Computed values

| formula | symmetry | method | average volume per atom [Å³/atom] | experiment |
|---|---|---|---|---|
| BSeBr | Cc | r2SCAN+D4 | 26.0 | - |
| Cs3AuI2 | I4/mmm | r2SCAN+rVV10 | 53.3 | - |
| CsSnAs | Pmn21 | r²SCAN | 37.0 | - |
| Mg6Cd2Ga | P-62m | r²SCAN | 20.9 | - |
| Nb4AlGeC2 | P-6m2 | r²SCAN | 14.4 | - |
| Pb2FeVO6 | Amm2 | r2SCAN+U | 12.7 | - |
| CaIn2P2 | P63/mmc | r2SCAN+rVV10 | 24.5 | volume = 24.39 Å³/atom (90 K, diffraction) |
| Na2Sn2O3 | Pmn21 | r²SCAN | 17.6 | - |
| BeP2O4F4 | C2/c | r²SCAN | 13.2 | - |
| KZnSb | P63/mmc | r²SCAN | 31.2 | volume = 31.24 Å³/atom (diffraction) |
| InSeCl (indium selenide chloride) | R3m | r2SCAN+rVV10 | 26.6 | - |
| KVBr6 | Pa-3 | r2SCAN+rVV10 | 31.0 | - |